Computed values

When FeCoAlSi (F-43m) is calculated with r2SCAN meta-GGA, the theoretical band gap is 0.00 eV.

We ran r2SCAN meta-GGA on NaCuZrSe3 (Pnma) and found that its theoretical band gap is 0.50 eV. When it is measured, the optical gap is 1.0 eV (at an unstated temperature, by diffuse reflectance, on a powder).